First-principles data

Crystal	Space group	Case	Method	Remark	Result	observed
gallium aluminum arsenide (Ga2Al3As5)	Cm	external pressure of 1 GPa	optB88-vdW	-	theoretical minimum direct band gap 1.379 eV	-
gadolinium silver oxide (GdAgO2)	R-3m	-	SOGGA	-	formation energy -2.20 eV/atom	-
intermetallic V3Fe5	R32	-	PET-OMat-S (machine-learned potential)	-	atomic volume 11.8 Å³/atom	-
Ba2Sr2AsSe2I	P2/m	-	PBEsol	-	formation energy -1.74 eV/atom	-
NbRu3B	Pm-3m	-	rev-vdW-DF2	-	atomic volume 13.4 Å³/atom	-
zinc indium aluminum sulfide (ZnInAlS4)	I-4	-1.5% isotropic strain within the (100) plane	HSE06	-	theoretical minimum direct band gap 3.268 eV; strain energy E_s 2.105 meV/atom; average of the two in-plane principal stresses (tension taken as positive) -1.000 GPa	-
intermetallic TiIrPtNi	Pmmm	-	r2SCAN	-	formation energy -0.75 eV/atom	-
cubic double perovskite Sr2AlNbO6	-	uniaxial strain ε = -0.8% along [110]	r2SCAN+D3(BJ)-ATM	-	atomic volume 11.7 Å³/atom	-
Ca3SnGe2Te6	P1	-	PBEsol	-	D_calc 5.293 g/cm3; average nearest-neighbor distance 2.934 Å; lattice parameter a 6.226 Å; b-axis lattice constant 7.594 Å; lattice parameter c 8.741 Å; average distance between Ge and its 3 nearest neighbours 2.851 Å	-
Hg2V2O7	C2/m	-	PBEsol	without LO-TO splitting	ω_max(Γ) 895 cm⁻¹	-
tin tantalum niobium oxide (SnTaNbO6)	Cm	+1% equibiaxial strain in (001), other strain components zero	LDA	-	strain energy E_s 2.584 meV/atom; average of the two in-plane principal stresses (tension taken as positive) 2.890 GPa	-
Cu2ZnSnSeTe3	Cm	+2% biaxial strain in the (001) plane	PBEsol	-	theoretical band gap E_g 0.00 eV	-
calcium scandium lithium sulfide (CaScLiS3)	C2/m	-	PET-MAD-S 1.6 (machine-learned potential)	-	atomic volume 19.5 Å³/atom	-
strontium indium oxide (SrIn2O4)	Pnma	-2% isotropic strain within the (010) plane	HSE06	-	theoretical minimum direct band gap 3.627 eV	unstrained SrIn2O4 (orthorhombic, Pnma): band gap 3.67 eV (powder, diffuse reflectance)
hafnium tin selenide (HfSnSe4)	C2/m	cell parameters taken from HfSnS4	rVV10	-	theoretical band gap E_g 0.00 eV	-
lithium indium aluminum selenide (Li2InAlSe4)	I-4	-	PBEsol	without LO-TO splitting	ω_max(Γ) 361 cm⁻¹	-